Calculated properties

Gd$_3$S$_2$F$_4$ (space group I4/mmm), -1.5% uniaxial strain along [001] | HSE06 hybrid DFT | computed E$_{gap}$: 0.00 eV
Sn$_3$Si$_3$N$_8$ (space group Pm) | LAK | computed E$_{gap}$: 2.25 eV
TaW$_3$S$_2$Se$_4$Te$_2$ (space group P3m1), P3m1 order with 8% unlike pairs | r2SCAN+D3(BJ) | computed E$_{gap}$: 0.00 eV
TlAg$_2$NaSe$_2$ (space group P-3m1) | HSE06 hybrid DFT | computed E$_{gap}$: 0.70 eV
In$_3$NiCo$_2$ (space group I4/mmm), I4/mmm order with 56% unlike pairs | PBEsol+DMFT | computed E$_{gap}$: 0.00 eV
Al2Ga2N2PAs (space group Cm) | r2SCAN meta-GGA | computed E$_{gap}$: 0.00 eV
Sn2PtS6 (space group P-3m1) | rev-vdW-DF2 | computed E$_{gap}$: 0.60 eV
Pt$_2$NbW (space group Cmmm), on the lattice of WMoPt2 | rSCAN | computed E$_{gap}$: 0.00 eV
C$_{20}$H$_{28}$Se$_4$ (space group P-1) | r2SCAN+D3(BJ) | computed E$_{gap}$: 1.16 eV
AlNiTlF$_6$ (space group P312) | HSE06 hybrid DFT (remark: doubtful: two programs disagree under PBEsol) | computed E$_{gap}$: 5.95 eV
Pd$_2$Mo$_3$ (space group I4/mmm) | HSE06 hybrid DFT | computed E$_{gap}$: 0.00 eV
Al$_3$AgIn$_4$ (space group P4/mmm) | HSEsol+SOC | computed E$_{gap}$: 0.00 eV
GaRhRuMn (space group R3m) | HSE06 hybrid DFT | computed E$_{gap}$: 0.00 eV
SrLi$_2$PH (space group Cmcm) | r2SCAN meta-GGA | computed E$_{gap}$: 1.84 eV
Rh$_2$UGe$_2$ (space group Fmmm) | HSE06 hybrid DFT | computed E$_{gap}$: 0.00 eV [measured: Rh2UGe2 (phase not stated): band gap = 0 eV (a metal, no gap)]
TaTiBa$_2$O$_6$ (space group Fm-3m), at 3 GPa | HSE06 hybrid DFT | computed E$_{gap}$: 0.00 eV
WTiCu$_6$Se$_8$ (space group F-43m) | r2SCAN meta-GGA | computed E$_{gap}$: 1.05 eV
Ag4Zn2TiGeS8 (space group C2), on the lattice of Ag4Zn2TiGeSe8 | LC-ωPBE | computed E$_{gap}$: 7.26 eV
Mn$_3$Si$_2$Te$_6$ (space group P-31c), at 4.5 GPa | HSE06 hybrid DFT (remark: not the ground state) | computed E$_{gap}$: 0.00 eV
C$_2$F$_6$Hg$_2$O$_6$S$_2$ (space group P-1), at 6 GPa | HSE06+D3(BJ) | computed E$_{gap}$: 4.75 eV
Ta6MoCo5 (space group Immm) | GGA-PBEsol (remark: not the ground state) | computed E$_{gap}$: 0.00 eV
TaRhCo2 (space group P4/mmm) | revTPSS | computed E$_{gap}$: 0.00 eV
MoP2 (space group C2/m), -2.4% uniaxial strain along [001] | r2SCAN+SOC | computed E$_{gap}$: 0.00 eV [measured: unstrained MoP2 (orthorhombic Cmc21): band gap = 0 eV (metallic, no gap)]
AgC2N3 (space group Cmcm) | HSE06+D3(BJ) | computed E$_{gap}$: 3.98 eV
AlCuS$_2$ (space group P4$_2$/m) | SCAN | computed E$_{gap}$: 3.07 eV [measured: AlCuS2 (chalcopyrite, I-42d): band gap = 3.5 eV]
Ga$_2$SiSe (space group I-42d) | SCAN0 | computed E$_{gap}$: 2.58 eV
Bi$_2$PdRuHf$_2$ (space group I-42d) | HSE03 | computed E$_{gap}$: 0.54 eV
SnH3Br (space group Cmc21) | HSE06+D3 | computed E$_{gap}$: 5.00 eV
Hf3RhCo4Ir4 (space group P2/m) | HSE06 hybrid DFT | computed E$_{gap}$: 0.00 eV
TiGa2 (space group Cmmm), -2.4% uniaxial strain along [010] | WC | computed E$_{gap}$: 0.00 eV
HfCo$_2$NiO$_6$ (space group R3), +0.8% biaxial strain in the (0001) plane | HISS | computed E$_{gap}$: 3.57 eV
TaOBr$_3$ (space group Aem2) | HSE06+D3 | computed E$_{gap}$: 3.40 eV